First-principles data

[HSE03] β1-trinickel silicide: calculated bandgap energy = 0.0 eV [lab value: band gap 0 eV (metallic, no gap)]
[hybrid DFT (HSE06)] La5Si2O12 [C2/m]: calculated bandgap energy = 0.0 eV
[HISS] NiCoWSi3 [Pmm2]: calculated bandgap energy = 0.0 eV
[optB86b-vdW] MoPd4 [R-3m]: calculated bandgap energy = 0.0 eV
[optB88-vdW] niobium(III) nitride [Pm-3m]: calculated bandgap energy = 0.0 eV [lab value: NbN (δ, cubic, Fm-3m): band gap 0 eV (a metal, no gap)]
[hybrid DFT (HSE06)] cubic sodium monosulfide: calculated bandgap energy = 3.6 eV
[DFT (LDA)] In6GaNAs6 [R3m]: calculated bandgap energy = 0.0 eV
[hybrid DFT (HSE06)] NbFr2SeCl5 [I4mm], under uniaxial strain of +1.5% in the [001] direction: calculated bandgap energy = 2.7 eV
[hybrid DFT (HSE06)] GeSi7 [P-43m], +2.4% uniaxial strain along [111]: calculated bandgap energy = 0.9 eV
[DFT (LDA)] RhPtB2 [I-4m2], under 4.5 GPa pressure: calculated bandgap energy = 0.0 eV
[hybrid DFT (HSE06)] silicon monophosphide [I4mm], keeping the GeP lattice: calculated bandgap energy = 0.0 eV [lab value: unstrained SiP (Cmc21): band gap 1.71 eV]
[WC] ordered Ga0.25Al0.75As [P-43m]: calculated bandgap energy = 1.0 eV [lab value: Ga0.25Al0.75As (alloy, F-43m): band gap 2.0 eV (300 K, indirect, Schottky barrier photoresponse)]
[hybrid DFT (HSE06)] ZnMnSe2 [P-4m2] (remark: not the ground state): calculated bandgap energy = 1.8 eV
[DFT (r2SCAN)] barium zinc oxide [Cmcm]: calculated bandgap energy = 2.8 eV
[WC] BiSc2NaO6 [R3], under 8 GPa pressure: calculated bandgap energy = 2.2 eV
[DFT-PBEsol] Al3Ga2InAs4Sb2 [Cm], under uniaxial strain of -1.5% in the [100] direction (remark: doubtful: the gap is so narrow that the bands may be crossed or inverted): calculated bandgap energy = 0.1 eV
[DFT (LDA)] diantimony tritelluride [P-1]: calculated bandgap energy = 0.3 eV [lab value: Sb2Te3 (layered quintuple-layer structure, R-3m): band gap 0.2 eV (scanning tunneling spectroscopy)]
[hybrid DFT (HSE06)] ordered GeS0.5Te0.5 [I-42d]: calculated bandgap energy = 0.0 eV
[HSEsol] RhVTaTi [F-43m]: calculated bandgap energy = 0.0 eV
[DFT-PBEsol] Zn3BeTe4 [P-4m2], ε_biax = +2.4% in the (100) plane, all other strains zero: calculated bandgap energy = 1.3 eV
[hybrid DFT (HSE06)] GaAlAs2 [P21/m]: calculated bandgap energy = 0.9 eV
[DFT-PBEsol] Ru5Ag2 [I4/mmm]: calculated bandgap energy = 0.0 eV
[hybrid DFT (HSE06)] MgCd4O5 [I4/m], -2% biaxial strain in the (100) plane: calculated bandgap energy = 1.3 eV
[hybrid DFT (HSE06)] ordered Mg0.25Hg0.75S0.25Se0.5Te0.25 [Cm], under biaxial strain of -2.4% in the (100) plane: calculated bandgap energy = 0.9 eV
[optB88-vdW] PtLiF6 [R-3]: calculated bandgap energy = 0.0 eV
[DFT (r2SCAN)] Pd3Co [P4/mmm], under biaxial strain of +2% in the (001) plane: calculated bandgap energy = 0.0 eV
[hybrid DFT (HSE06)] ZrSrAs2O8 [C2/m]: calculated bandgap energy = 5.5 eV
[DFT-PBEsol] AgKC2 [P4/mmm]: calculated bandgap energy = 2.3 eV
[r2SCAN50] Ta4Ba5O15 [P-3m1], uniaxial ε_[1-100] = +1.6%, ε_⊥ = 0: calculated bandgap energy = 7.9 eV [lab value: unstrained Ta4Ba5O15 (hexagonal layered perovskite, P-3m1): optical gap 3.97 eV (powder, 298 K, UV-vis diffuse reflectance)]
[rMS-RPBEl] CuWTa2 [Fm-3m]: calculated bandgap energy = 0.0 eV
[r2SCAN+D3(BJ)-ATM] C2BrNO [P-1]: calculated bandgap energy = 3.3 eV
[DFT-PBEsol] AgKTe [P6_3/mmc]: calculated bandgap energy = 0.5 eV